{"compound": "tetragonal silver gallium sulfide", "method": "HSE06", "theoretical lowest direct bandgap [eV]": 2.29, "expt.": "band gap 2.7 eV (300 K, thermal gap)"}
{"compound": "PbHg(SCN)4", "space_group": "I222", "method": "HSE06", "theoretical lowest direct bandgap [eV]": 3.30}
{"compound": "CsBr2F", "space_group": "P4/mmm, tetragonal", "method": "HSE06", "theoretical lowest direct bandgap [eV]": 3.05}
{"compound": "Na2C2O4 (sodium oxalate)", "space_group": "I4_1/amd, tetragonal", "method": "HSE06", "theoretical lowest direct bandgap [eV]": 6.25}
{"compound": "Ca3Ga2Si3O12", "space_group": "Ia-3d", "method": "HSE06", "theoretical lowest direct bandgap [eV]": 6.44}
{"compound": "Tl2PbP4O12", "space_group": "I-4, tetragonal", "method": "HSE06", "theoretical lowest direct bandgap [eV]": 5.53}
{"compound": "LaBiO2Te", "space_group": "I4mm, tetragonal", "method": "HSE06", "theoretical lowest direct bandgap [eV]": 1.82, "crystallographic density D_x [g/cm3]": 7.99, "signed distance to the hull of all other phases (positive above) [meV per atom]": 69}
{"compound": "KIO2F2 (potassium difluoroiodate)", "space_group": "Pca2_1, orthorhombic", "method": "HSE06", "theoretical lowest direct bandgap [eV]": 4.96}
{"compound": "BiAlO3", "space_group": "R3m", "method": "HSE06", "theoretical lowest direct bandgap [eV]": 4.15}
{"compound": "Zn2GaSbN4", "space_group": "Pc, monoclinic", "method": "r2SCAN", "theoretical lowest direct bandgap [eV]": 1.12}
{"compound": "high-pressure orthorhombic iron tetraphosphide", "method": "HSE06", "theoretical lowest direct bandgap [eV]": 2.18, "expt.": "FeP4 (monoclinic, P21/c): band gap 0.32 eV (300 K, thermal gap, twice the resistivity activation energy, resistivity vs temperature)"}
{"compound": "La2O2(C4O4)", "space_group": "C2/m, monoclinic", "method": "HSE06", "theoretical lowest direct bandgap [eV]": 4.28}
{"compound": "FrLaO2", "space_group": "R3m, rhombohedral", "method": "HSE06", "theoretical lowest direct bandgap [eV]": 4.31, "crystallographic density D_x [g/cm3]": 7.48, "signed distance to the hull of all other phases (positive above) [meV per atom]": 26}
{"compound": "PoO2 (polonium dioxide)", "space_group": "Fm-3m, cubic", "method": "r2SCAN", "theoretical lowest direct bandgap [eV]": 3.38}
{"compound": "Cs3Bi2Cl9 (cesium nonachlorodibismuthate)", "space_group": "P-3m1, trigonal", "method": "r2SCAN+rVV10", "theoretical lowest direct bandgap [eV]": 3.38, "expt.": "Cs3Bi2Cl9 (Pnma): smallest direct gap 4.42 eV (295 K, continuum onset)"}
{"compound": "CaIrInH6", "space_group": "F-43m, cubic", "method": "HSE06", "theoretical lowest direct bandgap [eV]": 1.16}
{"compound": "YPO4", "space_group": "Cmcm", "method": "HSE06", "theoretical lowest direct bandgap [eV]": 7.83, "expt.": "YPO4 (I41/amd): optical gap 8.55 eV (powder, 7 K, exciton peak in VUV luminescence excitation spectrum)"}
{"compound": "KAgI2 (potassium diiodoargentate)", "space_group": "Cmc2_1, orthorhombic", "method": "HSE06", "theoretical lowest direct bandgap [eV]": 3.36, "bandgap calculated with spin–orbit coupling (SOC) [eV]": 3.12}
{"compound": "CsGeTaS5", "space_group": "P1, triclinic", "method": "HSE06", "theoretical lowest direct bandgap [eV]": 2.19, "bandgap calculated with spin–orbit coupling (SOC) [eV]": 2.13, "expt.": "CsGeTaS5 (triclinic): band gap 1.99 eV"}
{"compound": "Ca2Ti3O8", "space_group": "P2/m", "method": "HSE06", "theoretical lowest direct bandgap [eV]": 4.27}
{"compound": "SrPbS2", "space_group": "R-3m, rhombohedral", "method": "HSE06", "theoretical lowest direct bandgap [eV]": 2.46, "bandgap calculated with spin–orbit coupling (SOC) [eV]": 2.05}
{"compound": "CsAlSiSe4", "space_group": "I-4, tetragonal", "method": "r2SCAN+rVV10", "theoretical lowest direct bandgap [eV]": 3.28}
{"compound": "V2O5 (vanadium pentoxide)", "space_group": "Pbcm, orthorhombic", "method": "r2SCAN+rVV10", "theoretical lowest direct bandgap [eV]": 1.66, "expt.": "V2O5 (Pmmn): smallest direct gap 2.3 eV (powder, diffuse reflectance)"}
{"compound": "AgI2", "space_group": "C2/m", "method": "HSE06", "theoretical lowest direct bandgap [eV]": 1.93}
{"compound": "LiLa2FeO6", "space_group": "R-3, rhombohedral", "method": "HSE06", "theoretical lowest direct bandgap [eV]": 2.86}
{"compound": "Cs2HfF6 (cesium hexafluorohafnate)", "space_group": "P-3m1, trigonal", "method": "rev-vdW-DF2", "theoretical lowest direct bandgap [eV]": 7.38}
{"compound": "Th2(CN2)N2", "space_group": "P-3m1, trigonal", "method": "HSE06", "theoretical lowest direct bandgap [eV]": 3.14, "bandgap calculated with spin–orbit coupling (SOC) [eV]": 3.08}
{"compound": "CsK2As7P4", "space_group": "P-1, triclinic", "method": "HSE06", "theoretical lowest direct bandgap [eV]": 2.17}
{"compound": "pseudowollastonite-type barium germanate", "method": "HSE06", "theoretical lowest direct bandgap [eV]": 5.52}
{"compound": "Rb2Ti2O5 (rubidium dititanate)", "space_group": "C2/m, monoclinic", "method": "HSE06", "theoretical lowest direct bandgap [eV]": 5.27, "crystallographic density D_x [g/cm3]": 3.84, "signed distance to the hull of all other phases (positive above) [meV per atom]": -17}
{"compound": "monoclinic cadmium hydroxide", "method": "HSE06", "theoretical lowest direct bandgap [eV]": 3.56}
{"compound": "2H-SiC", "space_group": "P63mc", "method": "HSE06", "theoretical lowest direct bandgap [eV]": 5.06, "expt.": "SiC (3C, F-43m): smallest direct gap 5.8 eV (X5v-X1c critical point transition, assigned with band calculation, reflectivity)"}